Calculated properties

DFT-PBEsol predicts that a neutral As-on-Ru antisite in orthorhombic RuAsP (Pmn2_1, #31) (24-atom cell, chemical potentials of the pure elements) has a ΔEf of 4.04 eV.
AM05 predicts that substitutional Mn on the vanadium site (6-fold site) in orthorhombic AlV2O4 (Imma, #74) (on 1 of 8 sublattice sites) (remark: doubtful: it includes the strain energy of another functional's geometry) has a substitution energy of 1.33 eV.
DFT-PBE predicts that a neutral vacant Ge site (site 5 of 6) in rhombohedral Ge5Si (R3, #146) (24-atom supercell, Si-rich conditions) (remark: doubtful) has a ΔEf of 2.25 eV.
HSE06@PBE gives trigonal KCsGeF6 (P3m1, #156) a calculated VBM–CBM gap of 8.34 eV.
DFT-PBEsol predicts that CsRbPtCl6 (F-43m) has an E_f of -1.32 eV/atom.
DFT-PBEsol predicts that a neutral Ge vacancy (site 6 of 7) in Ge7Si3 (Cm) (30-atom cell) has a mean outward NN displacement Δr around the defect of -0.412 angstrom and a largest atomic shift in the host crystal of 0.439 angstrom.
r²SCAN+rVV10 predicts that a two-dimensional crystal of monoclinic SnGeSeTe (Pm, #6) (1-layer-thick film) (remark: doubtful) has a valence band maximum below the vacuum level of 4.22 eV.
DFT-PBE predicts that a neutral vacant Se site (site 2 of 3) in a sheet of Ga3Al5Te4Se4 (calculated in a cell of 32 atoms) (remark: doubtful) has a valence band maximum below the vacuum level of 5.07 eV.
DFT-PBEsol predicts that a neutral C interstitial in Co (Fm-3m) (27-atom cell, from the pure elements) has a ΔEf of 0.47 eV.
rSCAN gives hexagonal Rh2Ni3Y (P6/mmm, #191) (remark: doubtful) an atomic volume of 14.7 Å³/atom.
PW91 predicts that cubic SnRbCsCl6 (F-43m, #216) has a calculated VBM–CBM gap of 2.48 eV.
DFT (LDA) predicts that a two-dimensional crystal of orthorhombic ReMoS4 (Pmma, #51) (1-layer-thick film) has an electronic DOS in a window of about ±0.2 eV centered on the Fermi energy of 0.503 states/eV per atom.
DFT-PBE gives cubic TaK2AsO6 (Fm-3m, #225) an E_f of -1.93 eV/atom.
DFT-PBEsol predicts that the fcc Zr (001) surface (11.2 Å thin film) has a work function Φ of 3.95 eV. As measured, Zr (P63/mmc) has a work function of 4.05 eV (photoelectric measurement).
DFT-PBEsol gives the L10 AlTi (110) surface (11.9 Å thin film) an electronic DOS in a window of about ±0.2 eV centered on the Fermi energy of 0.915 states/eV per atom.
r²SCAN+rVV10 predicts that the hexagonal VSe (11-20) surface (P6_3/mmc, #194) (7.3 Å thin film) (remark: not the ground state; doubtful: it includes the strain energy of another functional's geometry) has a specific surface energy of 1.20 J/m^2.
MACE-MPA-0 (machine-learned potential) predicts that the monoclinic Ni2PtFe3 (100) surface (C2/m, #12) (7.7 Å thin film) has a specific surface energy of 2.30 J/m^2.
DFT-PBEsol gives trigonal Ge7Si5 (P3m1, #156) a bulk modulus K of 80 GPa.
PBE+D3(BJ) gives BaBiO2Br (I4mm) a calculated minimum direct band gap of 1.951 eV.
DFT-PBE predicts that the (100) surface of NbW2Si6 (C2/m) (8.0 Å film) has a mean NN distance of 2.562 angstrom, a vertical distance between the film's topmost and bottommost nuclei of 6.456 angstrom and a separation of the closest pair of atoms of 2.521 angstrom.
PBE0@PBE predicts that CdZn2Te3 (P3m1) has a calculated largest gap near EF of 2.200 eV and a calculated HOMO-LUMO energy gap ΔEHL of 2.200 eV.
DFT-r2SCAN predicts that substitutional Sn on the Sb site in rhombohedral In2PSb (R3m, #160) (on 1 of 7 sublattice sites) has a substitution energy of 0.93 eV.
DFT (LDA) gives Co2Ni (P-3m1) a net magnetic moment μ of 1.28 μ_B/atom.
SCAN predicts that a neutral vacant Pd site in B2 PdMn (Pm-3m, #221) (calculated in a cell of 32 atoms) has an electronic DOS in a window of about ±0.4 eV centered on the Fermi energy of 0.471 states/eV per atom, a net spin magnetisation per cell of 0.000 μB and a maximum site-projected spin moment of 4.224 μB.